r2SCAN+D3(BJ)-ATM gives rhombohedral InS in R-3m, No. 166 a volume per atom of 26.7 A^3/atom. Measurements on InS (Pnnm) find a volume of 23.29 Å³/atom (diffraction).
PET-OMAD-S (machine-learned potential) gives hexagonal AlTa in P-6m2, No. 187 a volume per atom of 16.7 A^3/atom.
HSE06 hybrid DFT predicts that zincblende OZn (remark: without LO-TO splitting) has a highest phonon wavenumber at q = 0 (without LO–TO splitting) of 387 cm-1. As measured, OZn (P63mc) has a highest zone-centre phonon of 551.7 cm⁻¹ (single crystal, 10 K, inelastic neutron scattering).
HSE06 hybrid DFT gives rhombohedral HgMnSe2 in R-3m, No. 166 a magnetic moment per atom of 0.75 μB/atom.
r2SCAN-L gives trigonal ordered In1.5Ga0.5BAs3 in P3m1, No. 156 a volume per atom of 22.7 A^3/atom.
rev-vdW-DF2 predicts that inverse perovskite Ca3OSn (under uniaxial strain of -4.5% in the [111] direction, other dimensions fixed) (remark: without LO-TO splitting) has a highest phonon wavenumber at q = 0 (without LO–TO splitting) of 359 cm-1.
PBEsol+DMFT gives RhPtSi in F-43m a largest persistent d-electron local moment in the paramagnet of 0.008 μB, a largest instantaneous d-shell magnetic moment of 1.161 μB and a m*/m_band of 1.057.
rVV10 gives trigonal Hf3STe5 in P3m1, No. 156 an average DOS within approximately ±0.2 eV of the Fermi level of 0.255 states/eV per atom, a Hill-averaged shear modulus G_H of 19.16 GPa, a VRH Young's modulus of 47.43 GPa, an elastic modulus C11 of 78.48 GPa, an elastic modulus C12 of 16.33 GPa and an elastic modulus C13 of 13.59 GPa.
vdW-DF-cx gives orthorhombic ordered CaPd2Si0.5Ge0.5Sb in Amm2, No. 38 (remark: doubtful: it includes the strain energy of another functional's geometry) a ΔH_f of -0.72 eV atom⁻¹.
DFT (PBEsol) predicts that orthorhombic Fe5Ru in Cmmm, No. 65 has an average DOS within approximately ±0.2 eV of the Fermi level of 1.000 states/eV per atom, a spin polarization P close to the Fermi level of 28.43 %, a Hill-averaged shear modulus G_H of 99.52 GPa, a VRH Young's modulus of 259.5 GPa, a maximum local spin moment of 2.383 μB and a ν_H of 0.304.
DFT (PBEsol) gives orthorhombic BaF8PbSn2 in Imm2, No. 44 an electron effective mass m* of 1.23 mₑ.
DD-PBE0 predicts that orthorhombic In2SSe2 in Imm2, No. 44 has a calculated direct gap E_g,dir of 1.847 eV.
LAK predicts that trigonal ordered In0.5Al0.5N in P3m1, No. 156 (+1.5% uniaxial strain parallel to [0001]) has a hole effective mass (harmonic mean over directions) of 0.533 mₑ, a total energy per atom referenced to zero strain of 2.716 meV/atom and a stress along the uniaxial loading direction (positive for tension) of 4.675 GPa.
MACE-MPA-0 (machine-learned potential) predicts that trigonal ordered Rb0.5K0.5AgTe in P-3m1, No. 164 has a ΔH_f of -0.68 eV atom⁻¹.
PET-MAD-S 1.6 (machine-learned potential) predicts that SiC2As4 in Pn-3m has a lowest optical-branch frequency at the BZ center (negative for an imaginary mode) of -226.0 cm-1.
DFT (PBEsol) predicts that rhombohedral Mg2O7Zn5 in R3m, No. 160 has an elastic modulus C13 of 90.58 GPa, an elastic modulus C33 of 224.8 GPa, an elastic modulus C44 of 35.17 GPa, a ν_H of 0.363, a polycrystalline P-wave velocity of 6.260 km/s and a speed of sound (shear waves, polycrystal) of 2.904 km/s.
HSE06 hybrid DFT gives hexagonal CTiZr2 in P-6m2, No. 187 a volume per atom of 17.1 A^3/atom.
HSE06 hybrid DFT gives orthorhombic Al2CoY in Cmcm, No. 63 a lowest optical-branch frequency at the BZ center (negative for an imaginary mode) of 114.7 cm-1.
vdW-DF predicts that cubic Ba3MgO in Pm-3m, No. 221 has an average DOS within approximately ±0.4 eV of the Fermi level of 0.868 states/eV per atom.
TM predicts that monoclinic CN2OTi4 in P2/m, No. 10 (remark: doubtful: it includes the strain energy of another functional's geometry) has a ΔH_f of -1.86 eV atom⁻¹.
PET-OMat-S (machine-learned potential) gives Mg2AgInSe4 in I-42m (+1.5% biaxial strain in the (100) plane, other dimensions held) a total energy per atom referenced to zero strain of 3.496 meV/atom and an average in-plane stress (tensile positive) of 1.300 GPa.
MN12-SX predicts that tetragonal CuRh in P4/nmm, No. 129 (remark: doubtful: the k-mesh, or the interpolation on it, may be too coarse) has an average DOS within approximately ±0.2 eV of the Fermi level of 0.376 states/eV per atom and a mean magnitude of the group velocity on the Fermi surface of 6.620 10⁵ m/s.
HSE06 hybrid DFT gives monoclinic GePbSi6 in Cm, No. 8 a volume per atom of 22.4 A^3/atom.
DFT (PBEsol) predicts that AgCo7 in P4/mmm has a calculated band gap of 0.00 eV.